Computed values

compound	space group	case	functional	remark	formation energy [eV/atom]	measured
post-perovskite NaMgF3	-	initial space group Cmc21	r²SCAN	-	-3.48	NaMgF3 (Pnma): formation enthalpy = -1702 kJ/mol (powder, 298 K, precipitation calorimetry)
C14 ZrMn2	P63/mmc	-	r²SCAN	doubtful: it includes the strain energy of another functional's geometry	0.04	formation enthalpy = -66.6 kJ/mol (high-temperature drop calorimetry)
HgPSe3	C2/m	-	PBE+D3(BJ)	-	-0.09	-
LiDyCrO4	Pmmn	-	PBE+U	-	-2.77	-
HfSiC2	P3m1	-	GGA-PBEsol	-	-0.09	-
ordered ZrS0.5Se1.5	P-3m1	-	GGA-PBE	doubtful: it includes the strain energy of another functional's geometry	-1.23	-
BaAg2Se2	P-3m1	-	AM05	-	-0.86	-
Nb2Se5	Pmmn	-	DFT-LDA	doubtful: it includes the strain energy of another functional's geometry	-0.39	-
ordered Zr0.25Ti0.75O2	Immm	-	SevenNet-0 (machine-learned potential)	-	-3.11	-
AlB5N6	Amm2	-	DFT-LDA	doubtful: it includes the strain energy of another functional's geometry	-1.22	-
IrMo2Al	P4/mmm	-	DFT-LDA	doubtful: it includes the strain energy of another functional's geometry	-0.20	-
BaSrTi2O6	Fm-3m	-	r²SCAN	doubtful: it includes the strain energy of another functional's geometry	-3.47	-
SrBi3	Pm-3m	-	PW91	-	-0.51	-
Ga3NPAs	Imm2	-	PBEsol+D3(BJ)	doubtful: it includes the strain energy of another functional's geometry	-0.26	-
hexagonal BaH2	-	-	MACE-MPA-0+D3(BJ) (machine-learned potential)	-	-0.62	BaH2 (orthorhombic, Pnma): formation enthalpy = -41 kcal/mol, or -0.593 eV/atom
ZrWO4	P2/c	-	r²SCAN	doubtful: it includes the strain energy of another functional's geometry	-2.61	-
B2Al2N3P	Pm	-	MS2	doubtful: it includes the strain energy of another functional's geometry	-0.84	-
Ag2SiF6	Fm-3m	-	SevenNet-0 (machine-learned potential)	-	-2.16	-
TiTa2WCo8	P3m1	-	MACE-MPA-0 (machine-learned potential)	-	-0.18	-
CdCl2	R-3m	-	DFT-LDA	-	-1.27	formation enthalpy = -389 kJ/mol (298 K)
PbCrO4	P2_1/c	-	PBE+U	-	-1.74	formation enthalpy = -225.2 kcal/mol (single crystal, 298 K)
ZnSnO3	R32	-	r²SCAN	-	-1.72	-
Co2PtNiGe8	C2/m	-	DFT-LDA	doubtful: it includes the strain energy of another functional's geometry	-0.27	-
In2B2P3As	R3m	-	WC	doubtful: it includes the strain energy of another functional's geometry	0.16	-